{"compound": "scheelite-type scandium vanadate", "system": "(101) face, d_slab = 4.4 Å", "method": "DFT (r2SCAN)", "calculated smallest direct gap [eV]": 3.760, "lab value": "bulk ScVO4 (I41/amd): optical gap = 3.49 eV (77 K, lowest band of the luminescence excitation spectrum)"}
{"compound": "PdF4 (palladium tetrafluoride)", "space_group": "Cmce", "system": "two-dimensional (2D) nanosheet, thickness of 3 layers", "method": "HSE06+D3(BJ)", "remark": "doubtful", "calculated smallest direct gap [eV]": 0.871}
{"compound": "CdCs2GeTe4", "space_group": "I-42m", "system": "(100) face, d_slab = 13.5 Å", "method": "hybrid DFT (HSE06)", "calculated smallest direct gap [eV]": 1.906}
{"compound": "PbSnS3", "space_group": "Pnma", "method": "DFT (r2SCAN)", "calculated smallest direct gap [eV]": 1.393, "lab value": "band gap = 1.05 eV (orthorhombic)"}
{"compound": "AgInSe2 (silver indium diselenide)", "system": "(11-20) surface slab, ~9 Å thick, indexed on the ordered crystal's axes, outermost Se replaced by Te", "method": "hybrid DFT (HSE06)", "calculated smallest direct gap [eV]": 1.452}
{"compound": "Cd4HgSeTe4", "space_group": "Imm2", "system": "(010) face, d_slab = 11.4 Å", "method": "hybrid DFT (HSE06)", "calculated smallest direct gap [eV]": 1.523}
{"compound": "N2SeTh2", "space_group": "P-3m1", "system": "(11-20) face, d_slab = 4.0 Å", "method": "HISS", "calculated smallest direct gap [eV]": 2.667}
{"compound": "Cd2Hg2STe3", "space_group": "R3m", "system": "(11-20) face, d_slab = 4.5 Å", "method": "PBEsol+D3(BJ)", "calculated smallest direct gap [eV]": 1.886}
{"compound": "NiO2 (nickel dioxide)", "space_group": "P6_3mc", "system": "two-dimensional (2D) nanosheet, thickness of 3 layers", "method": "DFT (LDA)", "calculated smallest direct gap [eV]": 1.260}
{"compound": "InAl4AsSb4", "space_group": "R3m", "system": "(11-20) surface, 6.5 Å film", "method": "HISS", "calculated smallest direct gap [eV]": 0.950}
{"compound": "Cd4ZnTe5", "space_group": "Cm", "system": "(010) surface, 4.5 Å film", "method": "hybrid DFT (HSE06)", "calculated smallest direct gap [eV]": 2.807, "lab value": "Cd0.8Zn0.2Te (alloy, F-43m): optical gap = 1.57 eV (300 K, transmission cut-on energy, optical transmission)"}
{"compound": "AgO2Tl", "space_group": "R-3m", "system": "(11-20) face, d_slab = 8.6 Å", "method": "r²SCAN+D4", "calculated smallest direct gap [eV]": 0.193}
{"compound": "In4AlP3Sb2", "space_group": "I-4m2", "system": "(100) surface, 4.3 Å film", "method": "r²SCAN+D3(BJ)-ATM", "calculated smallest direct gap [eV]": 1.189}
{"compound": "BrTeY", "space_group": "Pmmn", "method": "r²SCAN+D3(BJ)", "calculated smallest direct gap [eV]": 1.767}
{"compound": "Al3Ga2N5", "space_group": "C2/m", "system": "(001) face, d_slab = 9.2 Å", "method": "hybrid DFT (HSE06)", "calculated smallest direct gap [eV]": 3.317, "lab value": "Al3Ga2N5 (alloy, P63mc): band gap = 5.0 eV (film, 10 K, band-edge photoluminescence peak)"}
{"compound": "Li2Se4SnSr", "space_group": "I-42m", "system": "(100) face, d_slab = 3.5 Å", "method": "HISS+SOC", "calculated smallest direct gap [eV]": 3.260}
{"compound": "As2CdGeRb", "space_group": "P-1", "system": "(010) face, d_slab = 15.6 Å", "method": "HISS", "calculated smallest direct gap [eV]": 1.710}
{"compound": "LiAs (lithium monoarsenide)", "space_group": "P2_1/c", "method": "DFT (LDA)", "calculated smallest direct gap [eV]": 0.508}
{"compound": "FeSeS", "space_group": "P21/c", "method": "HISS", "calculated smallest direct gap [eV]": 3.210}
{"compound": "Mo5Se8Te2", "space_group": "Cm", "system": "two-dimensional (2D) nanosheet, number of layers: 1", "method": "r²SCAN+D3(BJ)", "calculated smallest direct gap [eV]": 1.470}
{"compound": "Cd3SeTe2", "space_group": "Cc", "system": "(010) surface, 13.5 Å film", "method": "SOGGA", "calculated smallest direct gap [eV]": 1.075}
{"compound": "BaHfSe3", "space_group": "Cmcm", "system": "(110) face, d_slab = 10.0 Å", "method": "DFT (r2SCAN)", "calculated smallest direct gap [eV]": 1.772}
{"compound": "Ba2PN3", "space_group": "Cmcm", "method": "hybrid DFT (HSE06)", "calculated smallest direct gap [eV]": 2.621}
{"compound": "Cs2BaI4", "space_group": "C2/m", "system": "(010) surface, 10.2 Å film", "method": "SG4", "calculated smallest direct gap [eV]": 3.551}
{"compound": "Pb5Se2Te3", "space_group": "R-3m", "method": "DFT (LDA)", "calculated smallest direct gap [eV]": 0.496}
{"compound": "SiTe (silicon monotelluride)", "space_group": "Cmc2_1", "system": "two-dimensional (2D) nanosheet, thickness of 3 layers", "method": "HISS+SOC", "calculated smallest direct gap [eV]": 1.383}
{"compound": "SnS (tin(II) sulfide)", "space_group": "I4/m", "method": "HISS", "calculated smallest direct gap [eV]": 2.352, "lab value": "SnS (orthorhombic, Pnma): smallest direct gap = 1.3 eV (approximate)"}
{"compound": "Al2Ge2O7", "space_group": "P2_1/c", "method": "HSEsol", "calculated smallest direct gap [eV]": 5.307}
{"compound": "AlAsSeZn", "space_group": "R3m", "system": "(11-20) face, d_slab = 6.0 Å", "method": "DFT (PBEsol)", "calculated smallest direct gap [eV]": 1.008}
{"compound": "HgS2SeZn2", "space_group": "R3m", "system": "(11-20) face, d_slab = 7.9 Å", "method": "hybrid DFT (HSE06)", "calculated smallest direct gap [eV]": 2.369}
{"compound": "alpha-quartz silicon dioxide", "space_group": "P3_221", "method": "HSE06@PBE", "calculated smallest direct gap [eV]": 8.091, "lab value": "SiO2 (P42/mnm): optical gap = 8.75 eV (single crystal, 290 K, optical absorption threshold)"}
{"compound": "InGeTe", "space_group": "R-3m", "system": "sheet, 2 layers", "method": "HSE06+D3(BJ)", "calculated smallest direct gap [eV]": 0.437}